{"compound": "SeO2", "space_group": "#136", "method": "PET-MAD-S 1.6 (machine-learned potential)", "cell volume per atom [Å^3/atom]": 11.7, "experiment": "SeO2 (P42/mbc): volume = 14.58 Å³/atom (139 K, diffraction)"}
{"compound": "TiGeO4", "space_group": "P21/c", "method": "PBE", "mh* (harmonic average over directions) [m_0]": 1.814}
{"compound": "CuAgBr2", "space_group": "#160", "method": "SevenNet-l3i5 (machine-learned potential)", "remark": "without LO-TO splitting", "highest-frequency Γ mode without LO–TO splitting [1/cm]": 164}
{"compound": "BaMgS2", "space_group": "#166", "method": "revPBE", "CBM effective mass [m_0]": 0.46}
{"compound": "ordered Sc0.5Al0.5N", "space_group": "#115", "system": "on the lattice of GaAlN2", "method": "r2SCAN", "theoretical VBM–CBM gap [eV]": 2.38}
{"compound": "BaCaZr2O6", "space_group": "P4/mmm", "method": "r2SCAN", "remark": "doubtful", "mh* (harmonic average over directions) [m_0]": 1.300}
{"compound": "ZnSiN2", "space_group": "P3m1", "method": "PBE", "remark": "doubtful: it includes the strain energy of another functional's geometry", "ΔHf [eV atom⁻¹]": -0.44}
{"compound": "TiW", "space_group": "#11", "system": "+1.5% biaxial strain in the (001) plane", "method": "PET-MAD-S 1.6 (machine-learned potential)", "lowest Γ-point phonon frequency excluding acoustic modes (imaginary reported as negative) [1/cm]": 129.4}